According to LAK, Sc2O2Te (#139) has a hole mass (harmonic mean over directions) of 0.393 m_e.
At the GGA-PBE level, wurtzite InSb (P63mc) (+2% biaxial strain in the (11-20) plane) (remark: without LO-TO splitting) shows a highest zone-center phonon of 162 cm⁻¹. Experiment gives unstrained InSb (F-43m) a highest zone-centre phonon of 179.5 cm⁻¹ (300 K, THz-TDS and far-FTIR reflectivity).
According to LDA, CaBe2Ge2-type Ni2ThP2 (+2.25% (100) biaxial strain, out-of-plane dimension fixed) has a density of states within about 0.2 eV of the Fermi level of 0.473 states/eV per atom.
According to PW91, a two-dimensional structure of Nb2Se3Te (strained +1% along both in-plane axes) has a density of states within about 0.2 eV of the Fermi level of 0.862 states/eV per atom.
According to r²SCAN, In2BSb3 (Imm2) has a formation energy of 0.09 eV per atom.
According to rev-vdW-DF2, H4SnN2F2 (#12) (shear strain of +2.25% between the [001] and [010] directions) has an energy relative to the unstrained cell of 0.072 meV/atom and a shear stress of 0.098 GPa.
At the SevenNet-0 (machine-learned potential) level, Zn2CdMgO4 (#38) shows an energy relative to the Pm order of -0.355 meV/atom.
According to SevenNet-0 (machine-learned potential), Al2AsSb (R3m) (+2% uniaxial strain along [11-20]) has an energy relative to the unstrained cell of 1.812 meV/atom and a uniaxial stress, positive in tension of 1.091 GPa.
According to GGA-PBEsol, paraelectric LN (uniaxially strained by +3% along [1-100]) has a volume of 10.7 Å³ per atom. Experimentally, unstrained LiNbO3 (R-3c) has a volume of 10.29 Å³/atom (diffraction).
At the PBE+U level, Pb3HfTi2O9 (P4/mmm) (remark: doubtful) shows a hole mass (harmonic mean over directions) of 0.457 m_e.
At the r²SCAN level, a two-dimensional structure of tantalum nickel selenide shows a work function of 5.12 eV.
At the GGA-PBEsol level, MnFeNi2 (Pmmm) (-3.6% biaxial strain in the (001) plane) shows a lattice constant a of 2.387 Å, a lattice constant b of 3.407 Å, a lattice constant c of 5.085 Å, a density of 9.162 g/cm³, a mean distance to the nearest neighbour of 2.387 Å and a shortest distance from Mn to its first shell of neighbours of 2.387 Å.
At the GGA-PBEsol level, GaInPSb (#6) shows a density of 5.224 g/cm³, a mean distance to the nearest neighbour of 2.506 Å, a lattice constant a of 6.003 Å, a lattice constant b of 4.218 Å, a lattice constant c of 8.467 Å and a β of the conventional cell of 90.07 °.
According to GGA-PBE, TiNbSi4 (F222) (-3.6% biaxial strain in the (010) plane) has a longest distance from Si to its first shell of neighbours of 3.226 Å and a strain normal to the (010) plane of 1.210 %.
At the SevenNet-0 (machine-learned potential) level, PtCoAsI (#156) (remark: without LO-TO splitting) shows a highest zone-center phonon of 264 cm⁻¹.
According to PBE+D3, indium monoselenide (#160) has a computed smallest direct gap of 0.196 eV. In experiments on it, the smallest direct gap is 1.35 eV (rhombohedral).
According to PET-MAD-S 1.6 (machine-learned potential), Bi2ZnCdK2 (#187) (remark: without LO-TO splitting) has a highest zone-center phonon of 159 cm⁻¹.
According to PBE+U, NiBaCsO3 (#64) has a largest spin moment on one atom of 1.970 μB.
According to GGA-PBE, ZrHfO3Te (#25) (remark: doubtful: it relaxed to a cell whose proportions differ from the given one's by over 8%) has a volume of 20.3 Å³ per atom.
According to LDA, FeSbS4 (Cmmm) (remark: doubtful: the average over energy may be far from the value at the Fermi level itself, and can even change the other way) has a density of states within about 0.4 eV of the Fermi level of 0.769 states/eV per atom.
At the rigid-ion Morse (force field) level, Sn2GeSiO8 (#12) shows a bulk modulus of 237 GPa.
At the HSE06@PBE level, a two-dimensional structure of ZrHfSe4 (strained +1% along both in-plane axes) shows an electron affinity of 4.67 eV.
At the SCAN level, B2 CoAl (#221) shows a density of states within about 0.2 eV of the Fermi level of 0.412 states/eV per atom and a mean Fermi velocity of 3.022 10⁵ m/s.
According to SevenNet-0 (machine-learned potential), MoHf2CN2 (#164) has a shear modulus (Hill average) of 72.85 GPa, a Young's modulus (Hill average) of 201.6 GPa, an elastic constant C11 of 349.5 GPa, an elastic constant C12 of 215.3 GPa, an elastic constant C13 of 275.4 GPa and an elastic constant C33 of 438.2 GPa.
According to r2SCAN+SOC, yttrium trifluoride (#221) has a shear modulus (Hill average) of 30.06 GPa, a Young's modulus (Hill average) of 79.93 GPa, an elastic constant C11 of 209.4 GPa, an elastic constant C12 of 12.45 GPa, an elastic constant C44 of 9.58 GPa and a Poisson's ratio (Hill average) of 0.329.
At the HSE level, TiSi2O6 (#5) shows a computed band gap of 5.96 eV.
At the MACE-MPA-0 (machine-learned potential) level, TiWSi2 (#26) (remark: doubtful: it relaxed to a cell whose proportions differ from the given one's by over 8%) shows a volume of 14.1 Å³ per atom.
At the LDA level, NbBiBa2O6 (#123) (7.5 GPa) shows a density of states within about 0.2 eV of the Fermi level of 0.138 states/eV per atom.
According to GGA-PBEsol, Pb4SSeTe2 (#25) (+1.6% (010) biaxial strain, out-of-plane dimension fixed) has a computed smallest direct gap of 0.286 eV.
At the GGA-PBE level, AlInAsP (#25) (uniaxially strained by +1% along [100]) shows an energy relative to the unstrained cell of 0.707 meV/atom and a uniaxial stress, positive in tension of 0.922 GPa.
At the MACE-MPA-0 (machine-learned potential) level, Zn2CuO3 (#156) shows a lowest optical phonon at the zone centre (negative if imaginary) of 59.67 cm⁻¹.
According to rev-vdW-DF2, ScGe2SbTe5 (P3m1) (+1.5% biaxial strain in the (0001) plane) has a hole mass (harmonic mean over directions) of 0.128 m_e, an energy relative to the unstrained cell of 3.064 meV/atom and a mean in-plane stress, positive in tension of 1.140 GPa.